Calculations on rhombohedral LaNi12B6 (R-3m, No. 166) with r2SCAN meta-GGA yield an atomic volume of 10 Å3/atom. In the lab, LaNi12B6 (Cmc21) shows a volume of 10.37 Å³/atom (diffraction).

With DFT (PBEsol), we obtain for tetragonal Be2SSe (I-42d, No. 122) (biaxially strained by -2% in the (100) plane) an atomic volume of 15 Å3/atom.

With r2SCAN meta-GGA, we obtain for HfTiP (P-62m) (-1% uniaxial strain along [11-20]) an atomic volume of 16 Å3/atom.

With CHGNet 0.3.0 (machine-learned potential), we obtain for CuInTe2 (I-42d) (+1% biaxial strain in the (001) plane) an atomic volume of 31 Å3/atom. Experimentally, unstrained CuInTe2 (I-42d) has a volume of 29.33 Å³/atom (diffraction).

With HSE06 hybrid DFT, we obtain for orthorhombic Zr2Ag2Ga3Sn (Fmmm, No. 69) an atomic volume of 18 Å3/atom.

Calculations on rhombohedral B5P2Bi2Sb (R3m, No. 160) (biaxially strained by -1.2% in the (11-20) plane) with DFT (PBEsol) yield an atomic volume of 16 Å3/atom.

Calculations on orthorhombic TaW3Ir2 (Cmmm, No. 65) with DFT (PBEsol) (remark: doubtful: it relaxed to a cell whose proportions differ from the given one's by over 8%) yield an atomic volume of 15 Å3/atom.

With r2SCAN meta-GGA, we obtain for cubic ZnIn2 (Fm-3m, No. 225) an atomic volume of 23 Å3/atom.

Calculations on tetragonal TlMnOSe (P4/nmm, No. 129) with BEEF-vdW yield an atomic volume of 23 Å3/atom.

With PET-MAD-S 1.6 (machine-learned potential), we obtain for tetragonal Ag4InSnSb2 (P-4m2, No. 115) an atomic volume of 22 Å3/atom.

Calculations on triclinic CsGeTaS5 (P-1, No. 2) with PET-OMAD-S (machine-learned potential) yield an atomic volume of 26 Å3/atom.

Calculations on monoclinic C6F6 (P21/c, No. 14) with HSE06+D3 yield an atomic volume of 12 Å3/atom. In experiments on C6F6 (I41/a), the volume is 12.62 Å³/atom (125 K, diffraction).

With r2SCAN meta-GGA, we obtain for CsCl-type IrAl (pressure: 16 GPa) an atomic volume of 13 Å3/atom.

Calculations on trigonal Au2In2Sb (P-3m1, No. 164) (biaxially strained by -2% in the (0001) plane) with r2SCAN meta-GGA yield an atomic volume of 24 Å3/atom.

With r2SCAN meta-GGA, we obtain for Rh2AgGe (P4/mmm) (P4/mmm order with 33% unlike pairs) an atomic volume of 15 Å3/atom.

Calculations on tetragonal TaVP2O10 (P4mm, No. 99) (pressure: 2 GPa) with PET-OMat-S (machine-learned potential) yield an atomic volume of 12 Å3/atom.

Calculations on monoclinic Ba2Au2Sn (C2/c, No. 15) with r2SCAN meta-GGA yield an atomic volume of 30 Å3/atom.

With DFT (PBEsol), we obtain for rhombohedral Bi6O8S (R-3, No. 148) an atomic volume of 17 Å3/atom.

Calculations on hexagonal CsCoCl3 (P63/mmc, No. 194) (biaxially strained by +1.5% in the (0001) plane) with r2SCAN meta-GGA yield an atomic volume of 28 Å3/atom. Experiment gives unstrained CsCoCl3 (P63/mmc) a volume of 27.09 Å³/atom (diffraction).

Calculations on RbGaBiH (P3m1) with r2SCAN meta-GGA yield an atomic volume of 28 Å3/atom.

Calculations on rhombohedral NaAg2AlCl6 (R3, No. 146) with DFT (PBEsol) yield an atomic volume of 22 Å3/atom.

With HSE06 hybrid DFT, we obtain for tetragonal PdPtSi2 (P4mm, No. 99) (-0.5% uniaxial deformation along [100]) an atomic volume of 14 Å3/atom.

With DFT (PBEsol), we obtain for orthorhombic GeSi5 (C222, No. 21) an atomic volume of 20 Å3/atom.

With mBEEF, we obtain for hexagonal YSi2 (P6/mmm, No. 191) (-1% uniaxial deformation along [0001]) an atomic volume of 19 Å3/atom. In experiments on unstrained YSi2 (P6/mmm), the volume is 17.71 Å³/atom (diffraction).